Simulation summary

We ran PBE on HfZrTi2Si4 in Pm, #6 and found that its E_form is -0.80 eV/atom. We ran PET-MAD-S 1.6 (machine-learned potential) on Sb5As3 in Cm, #8 (remark: doubtful: it relaxed to a cell whose proportions differ from the given one's by over 8%) and found that its bulk elastic modulus is 24 GPa. We ran PET-OMat-S (machine-learned potential) on Sr2ZrTiO6 in Amm2, #38 (external pressure of 6 GPa) and found that its mean atomic volume is 13.1 Å³ per atom. We ran HSE06 on ZrWS4 in P2/m, #10 and found that its calculated bandgap is 0.00 eV. When IrCo2Ni in Pmmm, #47 (shear strain of +2.4% between the [010] and [001] directions) is calculated with PBE (remark: not the ground state), the calculated bandgap is 0.00 eV. We ran LDA on Fe2NiCu in Cm and found that its Fe-site bond length averaged over the 12 nearest neighbours is 2.461 angstrom. When cubic HgTe in F-43m, #216 is calculated with revPBE+D3(BJ), the G_H is 10.79 GPa, the VRH Young's modulus is 29.77 GPa, the elastic stiffness coefficient c11 is 48.41 GPa, the elastic stiffness coefficient c12 is 37.38 GPa, the elastic stiffness coefficient c44 is 16.87 GPa and the VRH Poisson's ratio is 0.379. Experimentally, it has a shear modulus of 14.6 GPa (290 K, Hill average from single-crystal stiffnesses), a Young's modulus of 39.4 GPa (290 K, Hill average from single-crystal stiffnesses), a C11 of 54.8 GPa (zincblende, 290 K), a C12 of 36.6 GPa (cubic), a C44 of 20.4 GPa (single crystal, 290 K) and a Poisson's ratio of 0.344 (isotropic average of measured elastic constants). When MnCr2CoB2 in Cm is calculated with PBEsol, the density is 7.606 g cm⁻³, the mean nearest-neighbor separation is 2.113 angstrom, the lattice parameter along the a axis is 7.082 angstrom, the unit-cell edge length b is 4.113 angstrom, the c is 5.041 angstrom and the cell angle beta (conventional cell) is 134.6 deg.